Calculated properties

ZnGaBi intermetallic (space group F-43m, #216) | r2SCAN meta-GGA (remark: without LO-TO splitting) | highest-frequency Γ mode without LO–TO splitting 119 cm-1
CaPtCuGa$_2$ intermetallic (space group P4/nmm, #129), (100) surface plane, 8.5 Å slab | HSE06 hybrid DFT (remark: doubtful: the cells may differ in a second way, such as a distortion that only some of them made, so their differences needn't come from the stated change) | D(E) averaged from about 0.2 eV below to about 0.2 eV above E$_F$ 0.411 states/eV per atom
ZrIrSb (space group P-42m) | DFT-LDA | computed bandgap energy 0.0 eV; vs measured: ZrIrSb (F-43m): optical gap 1.9 eV (diffuse reflectance)
MgZn4S4Te (space group R3m), (11-20) surface, 5.9 Å film | HISS | computed bandgap energy 3.4 eV